r2SCAN+rVV10 predicts that the (1 0 0) surface of TiCo4Ge6 [I-42m] (9.1-Å-thick slab) has a net magnetic moment μ of 0.28 μB/atom.
DFT-HSE06 gives the (11-20) surface of chromium gallium carbide (Cr2GaC) [R-3m] (7.1-Å-thick slab) a net magnetic moment μ of 1.27 μB/atom.
HISS gives gallium(III) sulfide (Ga2S3) [Cmc21] a calculated direct gap Eg,dir of 3.303 eV and a hole eff. mass (directional harmonic avg.) of 0.801 m_e. In experiments on Ga2S3 (Cc), the band gap is 3.2 eV.
HISS predicts that Ge5Si [P21/m] has a calculated direct gap Eg,dir of 1.366 eV.
DFT-HSE06 predicts that the (1 1 0) surface of Hf4CN3 [P4/mmm] (9.1-Å-thick slab) (remark: doubtful: it includes the strain energy of another functional's geometry) has a surface energy per unit area of 1.61 J/m^2.
DFT-HSE06 gives the (1 0 0) surface of ordered InP0.4As0.6 [I-4m2] (8.5-Å-thick slab) a valence band maximum below the vacuum level of 5.39 eV.
DFT-HSE06 gives a neutral mercury vacancy defect (site 4 of 4) in ordered Mg0.2Hg0.8Se0.2Te0.8 [Imm2] (30-atom host supercell, chemical potentials taken from the elemental phases) (remark: doubtful: it includes the strain energy of another functional's geometry) a formation energy of 2.64 eV.
vdW-DF2 predicts that a neutral aluminum vacancy defect (site 1 of 3) in Y2Pt3AuAl4 [P-4m2] (30-atom simulation cell) has a D(E) averaged from about 0.4 eV below to about 0.4 eV above EF of 0.596 states/eV per atom.
DFT-r2SCAN gives the (1 0 0) surface of MoPtNi2 [I4/mmm] (3.7-Å-thick slab) a surface energy per unit area of 2.62 J/m^2.
MACE-MPA-0 (machine-learned potential) gives In2GaNSb2 [P3m1] a stiffness matrix element C44 of 15.85 GPa, a Poisson's ratio (Voigt–Reuss–Hill average) of 0.354, a Vickers hardness HV from an empirical formula of 2.430 GPa, an aggregate compressional wave velocity VP of 3.516 km/s, a polycrystalline transverse sound velocity of 1.670 km/s and a θD from elastic constants of 187.1 K.
PET-OMat-S (machine-learned potential) predicts that neutral selenium on the palladium site in a sheet of Pd2Se3 (supercell size: 20 atoms, chemical potential limit: Pd-rich) has a formation energy of 1.94 eV.
DFT-HSE06 gives platinum-site nickel in YPt2B [P3212] (1 in every 18 substituted) a substitutional energy of 1.31 eV.
DFT-r2SCAN predicts that ordered Hf0.25Zr1.75Au2In [Amm2] has a mean nearest-neighbour (NN) distance of zirconium for a coordination number of 14 of 3.198 angstrom.
HISS gives TiNbAl2 [P4/mmm] a calculated electronic band gap of 0.00 eV.
HSE12 predicts that a (111) surface slab of Fr2PtI6 (≈13-Å-thick layer with the outermost Fr substituted by Cs, indices in the ordered crystal's lattice basis) has an electron affinity (EA) of 4.42 eV.
r2SCAN+SOC predicts that K substituting for Sr in SrZnSb2 [P4/nmm] (1 in 8) has a D(E) averaged from about 0.4 eV below to about 0.4 eV above EF of 0.176 states/eV per atom.
DFT-r2SCAN gives the (1 1 0) surface of manganese pyroarsenate (Mn2As2O7) [C2/m] (5.2-Å-thick slab) (remark: not the ground state) a surface energy per unit area of 0.61 J/m^2.
DFT (LDA) predicts that gallium-site zinc (site 2 of 2) in ordered In1.5Ga0.5O3 [R-3] (1 in every 4 substituted) has a substitutional energy of 3.08 eV.
DFT-HSE06 gives the (100) surface of Ag2GeSTe2 [Cmc21] (6.5 Å film) an electron affinity (EA) of 4.00 eV.
r2SCAN+SOC gives the (101) surface of WNi3Zn2 [P4/mmm] (10.3 Å film) a work function Φ of 4.42 eV.
HSE12 gives the (0 1 0) surface of potassium cyanide (KCN) [Cc] (8.7-Å-thick slab) a calculated direct gap Eg,dir of 6.970 eV.
r2SCAN+rVV10 gives oxygen-site fluorine (3-fold site) in Na2MnTeO6 [R3] (1 in every 24 substituted) (remark: doubtful: it includes the strain energy of another functional's geometry) a substitutional energy of -0.83 eV.
DFT-PBEsol predicts that ordered K0.5Rb0.5Cl2F [P4/mmm] has a mixing energy relative to RbCl2F and KCl2F in the P4/mmm structure of 4.241 meV per atom.
HISS predicts that the (0 0 1) surface of titanium diselenide (TiSe2) [Fd-3m] (12.6-Å-thick slab) has a calculated electronic band gap of 0.51 eV. When bulk TiSe2 (1T, normal state (1x1x1), P-3m1) is measured, the band gap is 0.07 eV (300 K, earlier equilibrium experiments).
DFT-HSE06 gives the (11-20) surface of BaFeO6I [P312] (7.9-Å-thick slab) (remark: not the ground state) a calculated electronic band gap of 1.60 eV.
r2SCAN+rVV10 predicts that TaFeTe2 [P3m1] has a D(E) averaged from about 0.2 eV below to about 0.2 eV above EF of 0.212 states/eV per atom, a Fermi-surface average of vF of 2.084 10⁵ m/s, a spin polarization near the Fermi level of -81.47 % and a largest local magnetic moment (spin contribution) of 1.421 μB.
DFT-r2SCAN gives magnesium-site gold in ordered Mg0.4Cd0.6S0.2Te0.8 [Cm] (1 in every 6 substituted) a substitutional energy of 3.13 eV.
DFT-r2SCAN gives a neutral silver vacancy defect (site 3 of 3) in Ba6Ag5Ga [C2/m] (24-atom host supercell, chemical potentials taken from the elemental phases) a formation energy of 0.43 eV.
DFT-HSE06 gives strontium-site lutetium in SrCuAs [I41md] (1 in every 10 substituted) a substitutional energy of 0.49 eV.
DFT (LDA) predicts that a neutral silver vacancy defect (2-fold site) in Ag3VF8 [C222] (36-atom host supercell, chemical potentials taken from the elemental phases) (remark: doubtful: it includes the strain energy of another functional's geometry) has a formation energy of 0.53 eV.
DFT-HSE06 predicts that Zn3CdGa2N2O4 [P1] has a volumetric mass density of 5.996 g/cc, a mean nearest-neighbour distance of 1.941 angstrom, a lattice parameter a of 5.320 angstrom, a unit cell dimension b of 5.660 angstrom, a c lattice constant of 5.702 angstrom and a mean nearest-neighbour (NN) distance of zinc for a coordination number of 4 of 2.021 angstrom.
DFT (LDA) gives Pu2Ni2In [P4/mbm] (remark: not the ground state) a D(E) averaged from about 0.2 eV below to about 0.2 eV above EF of 3.414 states/eV per atom, a spin polarization near the Fermi level of 82.61 % and a largest local magnetic moment (spin contribution) of 4.915 μB.